DFT results

Within PBEsol, GaCa (space group Cmcm) is found to have a calculated density of 3.682 g/cm^3, an avg. NN distance rNN of 2.892 angstrom, a lattice constant a of 3.915 angstrom, a unit-cell parameter b of 11.50 angstrom, a c-axis lattice parameter of 4.399 angstrom and an average of the 2 shortest interatomic distances from the Ga site of 2.698 angstrom. In the lab, it shows a = 4.193, b = 11.447, c = 4.385 Å (diffraction, on the paper's own axes).
Within PBEsol, Cu4ICl3 (space group P-43m) is found to have a calculated density of 4.971 g/cm^3, an avg. NN distance rNN of 2.340 angstrom, a lattice constant a of 5.461 angstrom, an average nearest-neighbor distance around I (CN = 4) of 2.543 angstrom and an average nearest-neighbor distance around Cl (CN = 4) of 2.311 angstrom.